Ta5N6 (P63/mcm): theory against experiment

### Lattice constant c
| source | value | notes |
|---|---|---|
| expt. | 10.426 Å | hexagonal |
| PBE | 10.45 Å | calculated |
| PBEsol | 10.35 Å | calculated |

### Bulk modulus
| source | value | notes |
|---|---|---|
| expt. | 287 GPa | powder, synchrotron XRD in a diamond anvil cell to 41 GPa |
| HSE06 | 321 GPa | calculated |
| the RPA on the bulk modulus (on r²SCAN's orbitals) | 312 GPa | calculated |
| PBEsol | 313 GPa | calculated |
| r2SCAN | 309 GPa | calculated |

### Lattice constant a
| source | value | notes |
|---|---|---|
| expt. | 5.213 Å | hexagonal |
| expt. | 5.176 Å | diffraction |
| expt. | 5.16 Å | hexagonal, X-ray and neutron diffraction |
| PBE | 5.218 Å | calculated |
| PBEsol | 5.171 Å | calculated |